| crystal | space group | system | functional | volume [Å³ per atom] | observed |
|---|---|---|---|---|---|
| TiRhCoGe | R3m | biaxially strained by +1.6% in the (0001) plane | DFT-PBEsol | 13.4 | - |
| CoCu | P-3m1 | - | DFT-PBEsol | 10.9 | - |
| Sr3Ta2O8 | R-3m | +2% uniaxial strain along [1-100] | DFT-PBEsol | 15.8 | - |
| ordered Ba0.2Ca0.8Te0.6Se0.4 | Cm | biaxially strained by +1.2% in the (010) plane | PET-OMat-S (machine-learned potential) | 32.9 | - |
| antimony pentachloride (SbCl5) | P6_3/mmc | external pressure of 1.5 GPa | PET-OMAD-S+D3(BJ) (machine-learned potential) | 26.5 | SbCl5 (P63/mmc) at ambient pressure: volume = 31.50 Å³/atom (diffraction) |
| ordered Ta0.5Nb0.5S2 | Pm | - | rev-vdW-DF2 | 19.3 | - |
| Rb2CaHgF6 | Fm-3m | - | rMS-RPBEl | 19.9 | - |
| TiVO4 | P212121 | - | hybrid DFT (HSE06) | 10.4 | - |
| C12Cl8N4S2 | C2/m | external pressure of 1 GPa | r²SCAN+rVV10 | 15.5 | - |
| Cd3Zn3SSe5 | Cm | - | MACE-MPA-0 (machine-learned potential) | 26.2 | - |
| Ba2SrRu3O9 | R-3m | external pressure of 6 GPa | CHGNet 0.3.0 (machine-learned potential) | 13.3 | - |
| Ag5Cu3 | Amm2 | -1.6% uniaxial deformation along [010] | PET-OMAD-S (machine-learned potential) | 14.7 | - |